DFT results

AgNCO [#63] / optB86b-vdW+U / theoretical band gap: 1.9 eV; vs experiment: optical gap 4.0 eV (optical)
Ga3NiCo2 [#123], biaxially strained by -1% in the (001) plane / MACE-MPA-0 (machine-learned potential) (remark: doubtful: it relaxed to a cell whose proportions differ from the given one's by over 8%) / volume: 12 Å³/atom
3R-CuScO2, biaxially strained by +4.5% in the (0001) plane / HSE06 / theoretical band gap: 3.6 eV; vs experiment: unstrained CuScO2 (3-layer polytype, R-3m): optical gap 3.88 eV (powder, UV-vis absorption spectra)
In2AlN2As [P3m1], +2% biaxial strain in the (0001) plane / r2SCAN / lattice parameter a: 3.720 angstrom / c: 18.00 angstrom / crystal density: 5.535 g/cm^3 / average nearest-neighbor distance ⟨dNN⟩: 2.126 angstrom / shortest As–neighbor distance in the first coordination shell: 2.363 angstrom / longest As bond length in the first coordination shell: 2.675 angstrom
Fe3Mg2Ge [#166] / AM05+SOC / density of states within about 0.2 eV of the Fermi energy: 0.908 states/eV per atom / maximum local spin moment: 1.977 Bohr magnetons / magnitude of the largest atomic orbital magnetic moment: 0.058 Bohr magnetons
V2SiP2S2 [#187] / r2SCAN / crystal density: 3.717 g/cm^3 / average nearest-neighbor distance ⟨dNN⟩: 2.331 angstrom / lattice parameter a: 3.538 angstrom / c: 10.55 angstrom / d_avg (P site to first-shell neighbours): 2.353 angstrom
RhNb2 [#69] / TM / ΔHf: -0.2 eV atom⁻¹
Co3Ba2O5 [#71] / AM05 / magnetic moment per atom: 0.7 Bohr magnetons per atom
Mn2S3 [#167], at 4.5 GPa / MACE-MPA-0 (machine-learned potential) / volume: 15 Å³/atom
Co3Mn [#194], biaxially strained by +1% in the (0001) plane / r2SCAN (remark: doubtful) / total energy per atom referenced to zero strain: 2.837 meV atom⁻¹ / mean biaxial stress (tension positive): 4.141 GPa
WRhNi2 [P4/mmm] / HSE06 / ΔHf: 0.1 eV atom⁻¹
Pd2PtFe2Mn [#12] / PET-OMat-S (machine-learned potential) / compression modulus: 161 GPa